Computed values

Measurements on SiO2 (P42/mnm) find an optical gap of 8.75 eV (single crystal, 290 K, optical absorption threshold) and a density of 4.29 g/cm³ (stishovite (rutile structure), 298 K). With r²SCAN0, we obtain for stishovite (silicon(IV) oxide) in P42/mnm a theoretical E_g^dir of 9.49 eV and a crystal density of 4.36 g cm⁻³.
Calculations on Li2MnCrO4 in P-1 with r²SCAN+U yield a magnetic moment per atom of 0.00 μB per atom.
With r²SCAN, we obtain for LaRuSbO6 in P312 a largest site-resolved magnetic moment of 1.15 Bohr magnetons.
Calculations on Cd4CrTe5 in I-4 with PBE yield a crystal density of 5.41 g cm⁻³, a ΔE vs. competing phases of 97 meV atom⁻¹, a cohesive energy per atom of 2.23 eV/atom and a DOS at E_F of 0.46 per eV per atom.